When Ni2Ir (I4/mmm) is calculated with DFT (r2SCAN), the imaginary part of the interband dielectric function at 3 eV is 15 and the imaginary part of the interband dielectric function at 5 eV is 5.9.
We ran DFT (r2SCAN) on 121Sb Mössbauer spectroscopy of AuCuSb (P4/nmm) and found that its Sb isomer shift relative to InSb is -1.72 mm/s, its antimony nuclear quadrupole coupling e²Qq is 3.84 mm/s, its Sb-site Vzz is -8.76 ×10²¹ V/m² and its asymmetry parameter η of the Sb EFG tensor is 0.00.
We ran DFT (r2SCAN) on Ca3PtIn3Sn2 (P-62m) and found that its Sn 5s electron count per atom (filled states) is 1.5, its Sn 5s-band center vs. EF (occupied states) is -7.26 eV, its Sn 5p electron count per atom (filled states) is 3.5 and its Sn 5p-band center vs. EF (occupied states) is -1.94 eV.
When SeTe3 (Pmmn) is calculated with r2SCAN+rVV10, the volume is 30.4 A^3/atom.
We ran DFT (r2SCAN) on K3Na3Nb8O15(PO4)5 (R32) and found that its distance to the convex hull is 0.0 meV/atom, its cohesive energy of the solid is 5.95 eV per atom and its D_calc is 3.84 g/cm^3.
When Ni2CuAl (Fm-3m) is calculated with DFT (r2SCAN), the net magnetic moment μ is 0.08 μ_B/atom.
When CrMoO6U (P-31c) is calculated with r2SCAN+U, the average QTAIM atomic volume of Cr is 7.7 Å^3, the average QTAIM atomic volume of U is 14.2 Å^3, the average QTAIM atomic volume of Mo is 12.7 Å^3 and the average QTAIM atomic volume of O is 12.2 Å^3.
When V3Zn4 (P21/m) is calculated with DFT (r2SCAN), the bulk modulus is 115 GPa.
We ran DFT (r2SCAN) on CoGe2Sm (Cmcm) (remark: 4f levels left out) and found that its computed Eg is 0.00 eV.
We ran DFT (r2SCAN) on Y3Rh2Pd (P4/mmm) and found that its enthalpy of formation is -0.88 eV per atom.
We ran DFT (r2SCAN) on IrPtRhZr (Pmmm) and found that its Zr-site Vzz is 1.34 ×10²¹ V/m², its asymmetry parameter η of the Zr EFG tensor is 0.93, its abs(CQ) for Zr is 5.72 MHz, its highest Zr NQR frequency is 1.53 MHz, its Rh-site Vzz is -2.62 ×10²¹ V/m² and its asymmetry parameter η of the Rh EFG tensor is 0.78.
When Li2Na2O6Os (P-31m) is calculated with DFT (r2SCAN), the average QTAIM atomic volume of Na is 8.1 Å^3, the average QTAIM atomic volume of Li is 2.7 Å^3, the average QTAIM atomic volume of Os is 8.8 Å^3 and the average QTAIM atomic volume of O is 14.3 Å^3.
When InIrMgTi (P4mm) is calculated with DFT (r2SCAN), the ρλ product along the least favorable axis is 100 ×10⁻¹⁶ Ω m².
When HfNb2Zn6 (R-3m) is calculated with DFT (r2SCAN), the density of states at the Fermi level is 0.35 per eV per atom.
When Ra2GdNpO6 (Fm-3m) is calculated with r2SCAN+U, the site-projected magnetic moment of Gd is 6.83 μ_B, the site-projected magnetic moment of Np is 1.85 μ_B and the site-projected magnetic moment of O is -0.04 μ_B.
We ran DFT (r2SCAN) on AlFeNb (Imma) and found that its plasma frequency is 2.02 eV, its vF,rms is 1.92 ×10⁵ m/s, its ρλ is 26.0 ×10⁻¹⁶ Ω m², its minimum plasma energy ħω_p is 1.84 eV, its maximum plasma energy ħω_p is 2.18 eV and its ρλ along the most favorable axis is 23.4 ×10⁻¹⁶ Ω m².
When Al3Er5Ge4Ni3 (Pmmn) is calculated with DFT (r2SCAN), the volume is 18.0 A^3/atom. Experimentally, it has a volume of 18.06 Å³/atom (295 K, diffraction).
When B5Ir3Mo2 (Imm2) is calculated with DFT (r2SCAN), the bulk modulus is 311 GPa.
We ran r2SCAN shifted to the HSE06 gap on lutetium titanate (Lu2Ti2O7) (P21) and found that its refractive index for 589 nm light polarised parallel to the c-axis is 2.19, its refractive index along a* (λ = 589 nm) is 2.22 and its index of refraction for b-polarized light (589 nm) is 2.26.
We ran r2SCAN+U on Bi2MnO6Y (P1) and found that its single-crystal elastic constant C45 is 3.6 GPa, its single-crystal elastic constant C46 is -1.7 GPa and its single-crystal elastic constant C56 is 3.7 GPa.
When C16H10F8I2O3S (P-1) is calculated with r2SCAN+rVV10, the C 2p electron count per atom (filled states) is 2.5, the DOS-weighted average of E − E_VBM over occupied C 2p states is -5.69 eV, the H 1s electron count per atom (filled states) is 0.6, the DOS-weighted average of E − E_VBM over occupied H 1s states is -5.78 eV, the O 2p electron count per atom (filled states) is 4.7 and the DOS-weighted average of E − E_VBM over occupied O 2p states is -4.61 eV.
When Ti4AuAlN2 (P-6m2) is calculated with DFT (r2SCAN), the ρλ product along the least favorable axis is 25.7 ×10⁻¹⁶ Ω m².
When NaAuO2 (Cmcm) is calculated with DFT (r2SCAN), the bulk modulus is 50 GPa.
We ran DFT (r2SCAN) on As4Rh6Yb (P-6m2) and found that its magnitude of the spin contribution to the ytterbium magnetic moment in the presence of SOC is 0.16 μ_B and its spin contribution to the total magnetic moment with SOC is 0.15 μB per formula unit.